DFT results

formula  space group  case  functional  remark  V/N [Å^3/atom]  measured
TbY2O4Cl  P4/mmm  at 3 GPa  GGA-PBE  -  16.4  -
bismuth nickelate (BiNiO3)  R3c  ferromagnetic (0001) sheets with alternating magnetization  DFT-LDA  -  10.7  -
Co2PdNi2  R-3m  ε_biax = +1% in the (0001) plane  GGA-PBEsol  -  11.6  -
La2SSe2  P-6m2  ε_biax = -0.5% in the (10-10) plane  GGA-PBE  -  34.9  -
Fe2NiB3  Cmcm  ε_biax = -1.5% in the (001) plane  GGA-PBE  -  7.8  -
copper(I) fluoride (CuF)  P6_3mc  -  PBE+D3(BJ)  -  11.5  -
MgMnTe4  P21/c  -  GGA-PBEsol  -  24.3  -
K2Na2OI2  I4/mmm  -  SevenNet-l3i5+D3(BJ) (machine-learned potential)  -  30.3  -
Mg3ZnO4  Pmm2  ε_biax = +0.75% in the (010) plane  rigid-ion Morse (force field)  -  11.3  -
Zr2InC MAX phase  -  ε_biax = -1% in the (0001) plane  DFT-LDA  -  17.1  -
V4CN3  P3m1  uniaxially strained by -0.75% along [11-20]  MACE-MPA-0 (machine-learned potential)  doubtful: it relaxed to a cell whose proportions differ from the given one's by over 8%  10.8  -
LiNiGa  P-62m  -  PET-OMat-S (machine-learned potential)  -  12.8  -
SnPb5C4Ge2  P3m1  at 0.5 GPa  MACE-MPA-0 (machine-learned potential)  -  21.8  -
Be5Zr  P6/mmm  -  GGA-PBE  -  10.4  -
ZrO2  P42/nmc  +2% uniaxial strain along [110]  GGA-PBEsol  -  11.2  unstrained ZrO2 (P42/nmc): volume 11.16 Å³/atom (diffraction)
TaW2  Fmmm  uniaxially strained by -0.75% along [010]  PET-OMAD-S (machine-learned potential)  -  16.2  -